Simulation summary

Al7P3As4 [R3m], silicon dopant on an aluminum site (site 2 of 7), site fraction 1/21; PBEsol+D3; calculated widest gap near the Fermi level: 1.041 eV; calculated gap between filled and empty levels: 0.000 eV
sillimanite (Al2SiO5), hydrogen dopant on an oxygen site (next to 1 Al and 1 Si), site fraction 1/20; r2SCANh; calculated widest gap near the Fermi level: 4.132 eV; calculated gap between filled and empty levels: 2.287 eV; net spin moment of the cell: 1 μB; largest spin moment on one atom: 0.248 μB [measured: undoped Al2SiO5 (Pnma): band gap 9.1 eV (single crystal, XPS valence edge plus core-level electron energy loss onset)]
Zr2SnS6 [P-3m1]; LDA; calculated widest gap near the Fermi level: 0.892 eV; calculated gap between filled and empty levels: 0.892 eV
Hg2SnSiP4 [I-4]; HSE06; calculated widest gap near the Fermi level: 1.194 eV; calculated gap between filled and empty levels: 1.194 eV
ordered In0.5Al0.5Sb [Pm]; r2SCAN+SOC; calculated widest gap near the Fermi level: 0.751 eV; calculated gap between filled and empty levels: 0.751 eV
K2B2ZrO6 [R-3m], cesium dopant on a potassium site, site fraction 1/8; revPBE0; calculated widest gap near the Fermi level: 6.140 eV; calculated gap between filled and empty levels: 6.140 eV
Cu6SnWSe8 [I-4m2]; TM; calculated widest gap near the Fermi level: 0.213 eV; calculated gap between filled and empty levels: 0.213 eV
Ga6P5As [P2], neutral gallium vacancy (next to 1 As and 3 P), periodic cell with 24 atoms; LDA; calculated widest gap near the Fermi level: 1.107 eV; calculated gap between filled and empty levels: 0.000 eV
SnGe2SiO8 [P2/m], gallium dopant on a germanium site, site fraction 1/8; WC; calculated widest gap near the Fermi level: 1.748 eV; calculated gap between filled and empty levels: 0.000 eV
Ba2SrNBi [P2/m]; B3LYP; calculated widest gap near the Fermi level: 0.771 eV; calculated gap between filled and empty levels: 0.771 eV
GaAlPSb [Pm], selenium dopant on an antimony site (site 2 of 2), site fraction 1/8; PBEsol; calculated widest gap near the Fermi level: 0.389 eV; calculated gap between filled and empty levels: 0.000 eV
BaB2HfO6 [R-3]; HSE06; calculated widest gap near the Fermi level: 6.555 eV; calculated gap between filled and empty levels: 6.555 eV
β-gallium(II) sulfide, boron dopant on a gallium site, site fraction 1/16; N12; calculated widest gap near the Fermi level: 1.496 eV; calculated gap between filled and empty levels: 1.496 eV [measured: undoped GaS (P63/mmc): band gap 2.5 eV]
In3Ga5Se6S2 [P3m1], neutral lithium interstitial, periodic cell with 48 atoms; HSE06+D3(BJ); calculated widest gap near the Fermi level: 1.467 eV; calculated gap between filled and empty levels: 0.000 eV
Sr3Hf2O7 [Ccce], S substituting for O (site 2 of 3), 1 in 14; vdW-DF-cx; calculated widest gap near the Fermi level: 3.901 eV; calculated gap between filled and empty levels: 3.901 eV
MgAl2Se4 [I-42m], tellurium dopant on a selenium site, site fraction 1/20; r²SCAN; calculated widest gap near the Fermi level: 2.435 eV; calculated gap between filled and empty levels: 2.435 eV